compound	space group	system	expt.	theory	V/N [A^3/atom]
InGaTeO6	P321	-	-	r2SCAN+rVV10	11.2
TaV8Zn3Ga2C4	P-6m2	-	-	DFT-r2SCAN	12.3
Hf3Nb2Al3N	P63/mcm	-	-	DFT-PBEsol	16.3
ZrWSi	P4/nmm	-	-	DFT-r2SCAN	17.2
LaCo11Al2	I-42m	-	-	DFT-r2SCAN	13.0
ZrTa2B6	P6/mmm	-	-	DFT-r2SCAN	9.5
Ti5Re2B6	Cmmm	-	-	DFT-r2SCAN	10.6
SrCdSbF	P4/nmm	-	-	r2SCAN+rVV10	23.3
Pa2HfSiN2	I-4m2	no spin	-	DFT-r2SCAN	15.7
NaY13Mg4Zr2Re2Rh18	P4/mmm	-	-	DFT-r2SCAN	18.7
InAl3N4	Pmn21	-	-	r2SCAN+rVV10	11.5
3C-gallium(III) phosphide	-	-	volume 20.24 Å³/atom (diffraction)	DFT-r2SCAN	20.3